1. Au4Zn5 in No. 139: DFT-r2SCAN volume 15.6 Å^3/atom
2. VInSbF6 in No. 143, spin-parallel state: rev-vdW-DF2 volume 16.6 Å^3/atom
3. BaCuAg2In in No. 107, -3% uniaxial deformation along [001]: DFT-PBEsol volume 23.3 Å^3/atom
4. HfZr3Sb2P2 in P3m1, -1.5% biaxial strain in the (10-10) plane: DFT-r2SCAN volume 20.8 Å^3/atom
5. K5PdAgO2 in No. 123, -1% uniaxial deformation along [001]: DFT-r2SCAN volume 28.8 Å^3/atom
6. tungsten diboride in No. 166: rMS-RPBEl volume 9.2 Å^3/atom; vs observed: WB2 (P6/mmm): volume = 8.03 Å³/atom (diffraction)
7. ScSbSe3 in Cc: DFT-PBEsol volume 26.3 Å^3/atom
8. Cu4BeZnGe2Se6Te2 in No. 6: DFT-r2SCAN volume 22.3 Å^3/atom
9. Pt2NiSi3 in R3m, -2% biaxial strain in the (11-20) plane: HISS volume 14.8 Å^3/atom
10. titanium diselenide in No. 166, under 2 GPa pressure: rev-vdW-DF2 volume 22.3 Å^3/atom; vs observed: TiSe2 (P-3m1) at ambient pressure: volume = 21.80 Å³/atom (diffraction)
11. Ca2SbI in No. 156: DFT (LDA) volume 36.2 Å^3/atom
12. wolframite-type GaTaO4 in P2/c, -1% biaxial strain in the (010) plane: DFT-r2SCAN volume 10.5 Å^3/atom